Calculated properties

At the DFT-r2SCAN level, yttrium bismuth oxide (Y2BiO2) [I4/mmm] shows a mean atomic volume of 20.2 Å^3/atom.
At the ADP (force field) level, the Ta-Cu compound TaCu [R-3m] (+1.5% biaxial strain parallel to (0001)) (remark: doubtful: it relaxed to a cell whose proportions differ from the given one's by over 8%) shows a mean atomic volume of 16.3 Å^3/atom.
According to MACE-MPA-0 (machine-learned potential), Ga6P4SbAs [Pm] (-2.4% biaxial strain parallel to (001)) has a mean atomic volume of 21.9 Å^3/atom.
At the vdW-DF2 level, hcp Lu (2 GPa) shows a mean atomic volume of 28.8 Å^3/atom. Measurements on Lu (P63/mmc) at ambient pressure find a volume of 29.69 Å³/atom (diffraction).
At the PET-MAD-S 1.6 (machine-learned potential) level, hcp Y [P63/mmc] shows a mean atomic volume of 33.6 Å^3/atom. Measurements on it find a volume of 33.18 Å³/atom (diffraction).
At the MACE-MPA-0+D3(BJ) (machine-learned potential) level, W3MoSe4Te4 [Cm] (+1.6% biaxial strain parallel to (100)) shows a mean atomic volume of 23.0 Å^3/atom.
At the PBE+D3(BJ) level, WMoSe4 [Pmmn] (-1% uniaxial strain along [010]) shows a mean atomic volume of 19.6 Å^3/atom.
At the DFT-PBEsol level, Co3Sn2S2 [R-3m] (spins alternating (0001) planes) shows a mean atomic volume of 15.0 Å^3/atom. When Co3Sn2S2 (R-3m) is measured, the volume is 15.54 Å³/atom (diffraction).